DFT results

| Formula | Space group | Case | Theory | Remark | Calculated lowest direct bandgap [eV] | expt. |
|---|---|---|---|---|---|---|
| Mg5ZnS6 | R3 | - | PBE | - | 3.092 | - |
| MgZn2SSe2 | P3m1 | - | PBE0 | - | 3.456 | - |
| wurtzite beryllium telluride | - | +1.5% uniaxial strain along [11-20] | PBE+SOC | - | 2.986 | unstrained BeTe (F-43m): smallest direct gap 4.2 eV |
| Mg2PBr | P3m1, trigonal | - | GW (G0W0 from LDA) | - | 2.837 | - |
| h-boron nitride | - | - | HSE06@PBE | - | 4.843 | BN (hexagonal (layered), P63/mmc): smallest direct gap 6.42 eV (film, 300 K, photocurrent excitation spectroscopy) |
| CsBr (cesium bromide) | F-43m, cubic | - | PBEsol | doubtful | 4.338 | CsBr (Pm-3m): band gap 7.3 eV |
| ordered W0.5Mo0.5O3 | Cmm2, orthorhombic | at 9 GPa | HSE06@PBE | - | 2.602 | - |
| Ge2SeTe | - | sheet, +3% biaxial strain in its plane | LDA | - | 0.676 | - |